PBE+D3(BJ) run on PdSe₅Ta₂ (space group Cmcm, no. 63), 2D form, number of layers: 1 finished: average nearest-neighbor distance ⟨dNN⟩ = 2.554 Å, height difference Δz between the highest and lowest atoms = 4.854 Å, cell parameter a = 3.488 Å, b lattice parameter = 15.75 Å
PET-OMat-S (machine-learned potential) run on Al2PSb (space group P3m1), (11-20) surface, 6.1 Å film finished: γ_surf = 0.52 J m⁻²
GGA-PBE run on Fe₂Ni (space group I4/mmm, no. 139) finished: theoretical bandgap energy = 0.00 eV
LDA run on 1T-NiTe2 (space group P-3m1), (10-10) surface, 16.6 Å film finished: theoretical bandgap energy = 0.00 eV [lab value: bulk NiTe2 (P-3m1): band gap = 0 eV (a metal, no gap)]
LAK run on GeSSnTe (space group R3m, no. 160), point defect N_S, 1 out of 7 (remark: doubtful: it includes the strain energy of another functional's geometry) finished: substitutional energy = 2.69 eV
GGA-PBEsol run on zinc-blende aluminum nitride, (110) face, 9.3 Å thick finished: electron affinity χ = 3.03 eV [lab value: AlN (phase not stated): electron affinity = 1.9 eV (clean surface, approximate)]
rVV10 run on H2CrO2 (space group Cmc21), sheet, 1 layer (remark: not the ground state; doubtful: the gap is so narrow that the bands may be inverted) finished: CBM effective mass = 0.66 mₑ
MACE-MPA-0 (machine-learned potential) run on niobium arsenide (space group I4₁md, no. 109), (110) face, 7.3 Å thick finished: γ_surf = 1.70 J m⁻²
LDA run on CoNiCu2 (space group Pmm2) finished: electronic DOS in a window of about ±0.4 eV centered on the Fermi energy = 0.962 states/eV per atom, spin polarization near EF = -44.99 %, largest atomic spin magnetic moment = 1.615 Bohr magnetons
GGA-PBEsol run on AlInPSb (space group R3m, no. 160), (112̄0) face, 6.4 Å thick finished: ionization potential (IP) = 5.07 eV
GGA-PBE run on Ga₃InO₆ (space group Cm, no. 8), point defect N_O (site 1 of 6), with 5.56% nitrogen finished: net spin magnetisation per cell = 1 Bohr magnetons, largest atomic spin magnetic moment = 0.298 Bohr magnetons
WC run on BrClLi₂ (space group Imma, no. 74), point defect Se_Br (site 1 of 2), 1 out of 8 finished: theoretical largest spacing between adjacent energy levels near the Fermi level = 4.062 eV, theoretical highest occupied to lowest unoccupied eigenvalue gap = 0.000 eV
PET-OMat-S (machine-learned potential) run on Ga₉InN₁₂Y₂ (space group P1, no. 1) finished: transverse acoustic velocity vT in polycrystalline form = 3.444 km s⁻¹, Debye temperature derived from elastic moduli = 485.3 K
r²SCAN+rVV10 run on AlGaO₆Sc₂ (space group R3, no. 146) finished: theoretical bandgap energy = 5.17 eV
PBEsol+SOC run on ScSn₃ (space group P6₃/mmc, no. 194) finished: electronic DOS in a window of about ±0.4 eV centered on the Fermi energy = 0.601 states/eV per atom
rev-vdW-DF2 run on ZrTi2N3 (space group P-3m1), (10-10) surface, 5.4 Å film finished: electronic DOS in a window of about ±0.2 eV centered on the Fermi energy = 0.526 states/eV per atom
PBE+D3(BJ) run on InS (space group P63/mmc), sheet, 4 layers finished: average nearest-neighbor distance ⟨dNN⟩ = 2.535 Å, height difference Δz between the highest and lowest atoms = 29.38 Å, average interlayer spacing = 8.069 Å
vdW-DF-cx run on matlockite-type BaFCl (space group P4/nmm), (100) surface, 4.4 Å film (remark: doubtful: it includes the strain energy of another functional's geometry) finished: γ_surf = 0.51 J m⁻²
AM05 run on orthorhombic tungsten diphosphide, (010) face, 22.3 Å thick (remark: doubtful: it includes the strain energy of another functional's geometry) finished: γ_surf = 1.62 J m⁻²
GGA-PBEsol run on NbO₅Ta (space group P2/m, no. 10), point defect v_Ta⁰, 28-atom simulation cell (remark: doubtful) finished: net spin magnetisation per cell = 2.999 Bohr magnetons, largest atomic spin magnetic moment = 1.231 Bohr magnetons
GGA-PBE run on InGa3P4 (space group P3m1), (11-20) surface, 9.9 Å film finished: theoretical minimum direct band gap = 1.595 eV
PBE+D3(BJ) run on Al₂GeO₇Si (space group Cm, no. 8), (010) face, 7.9 Å thick finished: ionization potential (IP) = 7.38 eV
GGA-PBE run on Ta3Mn3Sb2 (space group Pmm2), neutral Ta-on-Sb antisite (site 1 of 2), 32-atom cell, from the pure elements finished: formation energy = 0.08 eV
GGA-PBEsol run on TiPdSi2 (space group Pmc21), neutral Ti vacancy, 32-atom cell finished: electronic DOS in a window of about ±0.4 eV centered on the Fermi energy = 0.469 states/eV per atom